Calculated properties

According to SevenNet-l3i5 (machine-learned potential), MnNi6In (space group P4/mmm) has a volume per atom of 11.9 A^3/atom. According to r2SCAN meta-GGA, WTl6O12 (space group R-3) has a volume per atom of 13.7 A^3/atom. According to GFN1-xTB (tight binding), ε-Ti2N (space group P42/mnm) has a volume per atom of 12.3 A^3/atom. When Ti2N (P42/mnm) is measured, the volume is 12.37 Å³/atom (diffraction). At the mBEEF level, Ag5SbO4Se (space group P4/nmm) shows a volume per atom of 18.2 A^3/atom. At the DFT-LDA level, HgAg2SiSeTe3 (space group Cm) shows a volume per atom of 28.5 A^3/atom. According to DFT (PBEsol), PtSbSe (space group Pmn21) has a volume per atom of 22.1 A^3/atom. According to r2SCAN+D3(BJ)-ATM, C6H4F4Br2Bi2 (space group P-1) has a volume per atom of 17.7 A^3/atom. At the PET-MAD-S 1.6+D3(BJ) (machine-learned potential) level, GeS2 (space group P42/nmc) (at 4 GPa) shows a volume per atom of 20.1 A^3/atom. Experimentally, GeS2 (I-42d) at ambient pressure has a volume of 22.88 Å³/atom (diffraction). At the HSE06 hybrid DFT level, ZnAuAgSiTe4 (space group I-4) shows a volume per atom of 29.8 A^3/atom. At the r2SCAN meta-GGA level, Au4V (space group C2/m) (-1.6% biaxial strain in the (001) plane) shows a volume per atom of 16.8 A^3/atom. At the EAM (force field) level, PtCo7 (space group Fm-3m) (+3% biaxial strain in the (001) plane) shows a volume per atom of 11.6 A^3/atom. At the mBEEF level, Ni2LaMgAs2 (space group P-3m1) shows a volume per atom of 16.9 A^3/atom. At the r2SCAN meta-GGA level, Al6Tl4TiHf (space group I-42m) shows a volume per atom of 20.7 A^3/atom. At the SCAN+rVV10 level, TaCo (space group Pmma) shows a volume per atom of 13.6 A^3/atom. At the DFT (PBEsol) level, Zn2AuCa2Sb3 (space group P63/mmc) (at 0.5 GPa) shows a volume per atom of 24.8 A^3/atom. According to rVV10, C12H14N4O6Zn (space group P-1) (at 1 GPa) has a volume per atom of 8.9 A^3/atom. As measured, C12H14N4O6Zn (P-1) at ambient pressure has a volume of 10.34 Å³/atom (273 K, diffraction). According to r2SCAN meta-GGA, InCu4Co (space group F-43m) (-0.8% biaxial strain in the (001) plane) (remark: doubtful: the cells may be in different spin or electronic states, so their differences needn't come from the stated change) has a volume per atom of 13.3 A^3/atom. According to DFT-LDA, RuMoSi (space group P-6m2) has a volume per atom of 13.5 A^3/atom. According to Stillinger-Weber (force field), open-framework Si (Si24) has a volume per atom of 22.1 A^3/atom. Experimentally, Si (Fd-3m) has a volume of 20.02 Å³/atom (298 K, diffraction). At the DFT (PBEsol) level, GaPdCaGe (space group R3m) shows a volume per atom of 20.5 A^3/atom. At the DFT (PBEsol) level, BiPd2Te (space group P-6m2) (-1.2% uniaxial strain along [1-100]) shows a volume per atom of 21.5 A^3/atom. At the HSE06 hybrid DFT level, AlB2 (space group P6/mmm) (-2% uniaxial strain along [1-100]) shows a volume per atom of 8.3 A^3/atom. At the SevenNet-0 (machine-learned potential) level, NiPt2Fe3Mn2 (space group Pmm2) (at 6 GPa) (remark: not the ground state; doubtful: it relaxed to a cell whose proportions differ from the given one's by over 8%) shows a volume per atom of 12.1 A^3/atom. At the PET-MAD-S 1.6 (machine-learned potential) level, brannerite-type V2ZnO6 (-1.5% biaxial strain in the (010) plane) shows a volume per atom of 10.8 A^3/atom. As measured, unstrained V2ZnO6 (C2) has a volume of 11.07 Å³/atom (diffraction). According to MACE-MPA-0 (machine-learned potential), ScHfNO2 (space group I212121) (-1% biaxial strain in the (001) plane) has a volume per atom of 12.3 A^3/atom. According to rVV10, NbS2 (space group R-3m) (-1% uniaxial strain along [11-20]) has a volume per atom of 20.3 A^3/atom. According to r2SCAN meta-GGA, Ta6W (space group C2/m) has a volume per atom of 17.8 A^3/atom. At the r2SCAN+SOC level, Zr2RuGe2 (space group P4/mbm) shows a volume per atom of 17.5 A^3/atom. At the DFT (PBEsol) level, AlCu4 (space group P213) shows a volume per atom of 12.1 A^3/atom. At the r2SCAN+D3(BJ) level, S (space group Cmcm) (at 1.5 GPa) shows a volume per atom of 22.0 A^3/atom. In the lab, S (Fddd) at ambient pressure shows a volume of 25.78 Å³/atom (diffraction). At the r2SCAN meta-GGA level, Pt4CuZn3 (space group I4/mmm) shows a volume per atom of 14.0 A^3/atom. According to PET-OMAD-S (machine-learned potential), LaCa3S4 (space group Cmmm) has a volume per atom of 22.9 A^3/atom.